## RuRh (P2/m), +1.5% biaxial strain in the (010) plane
DFT (PBE) results
unit-cell edge length a: 6.495 Å
b: 2.698 Å
c: 6.509 Å
mass per unit volume: 11.92 g/cm3
⟨dNN⟩: 2.657 Å
distance from rhodium to the closest atom in its first coordination shell: 2.674 Å

## matlockite-type BaFCl, pressurized to 1 GPa
rSCAN results
electron band mass: 0.54 m₀

## ScGa2AlO6 (Cm), +4.5% biaxial strain in (001), no Poisson relaxation
DFT (LDA) results
remark: doubtful
reciprocal of the direction-averaged inverse hole effective mass: 1.174 m₀
E_strain: 49.82 meV/atom

## KNiW2O8 (P-3m1)
PBE+U results
ΔHf: -1.85 eV atom⁻¹

## Sn3Ge5Se7Te (Pm)
MS2 results
reciprocal of the direction-averaged inverse hole effective mass: 0.341 m₀

## Na2ZnGeO4 (C2221)
PBE+D3 results
remark: doubtful: it relaxed to a cell whose proportions differ from the given one's by over 8%
ΔHf: -1.77 eV atom⁻¹

## GeSi2N4 (Cc), +1% (010) biaxial strain
DFT (PBE) results
distance from Ge to its farthest first-shell neighbor: 1.879 Å
strain perpendicular to the (010) plane: -0.600 %

## SrGeS3 (R32)
PW91 results
remark: doubtful
density of states N(E) averaged over approximately EF ± 0.2 eV: 0.081 states/eV per atom

## Ti4ZnPbC2 (P-6m2)
MS2 results
density of states N(E) averaged over approximately EF ± 0.2 eV: 0.412 states/eV per atom

## TiSe2 (titanium diselenide) (P42/nmc)
DFT (LDA) results
volume per atom: 20.1 Å^3/atom
experiment: TiSe2 (P-3m1): volume 21.60 Å³/atom (diffraction)

## TmNiP (P63/mmc)
DFT (PBE) results
unit-cell edge length a: 3.872 Å
c: 15.11 Å

## GeSi3O8 (C2/m), +0.5% biaxial strain in the (100) plane
CHGNet 0.3.0 (machine-learned potential) results
E_strain: 0.556 meV/atom
average in-plane stress (σxx + σyy)/2 (tensile > 0): 2.152 GPa

## Cd4HgS5 (I-4m2)
MACE-MPA-0 (machine-learned potential) results
ΔHf: -0.54 eV atom⁻¹

## Zr4CN2 (I4/mmm)
PET-OMat-S (machine-learned potential) results
volume per atom: 14.2 Å^3/atom

## TaMnSb (Pnma)
DFT (PBE) results
volume per atom: 17.2 Å^3/atom

## Ge2Ga2O5 (P-3m1), pressurized to 0.5 GPa
GW (G₀W₀@PBE) results
calculated electronic band gap: 1.04 eV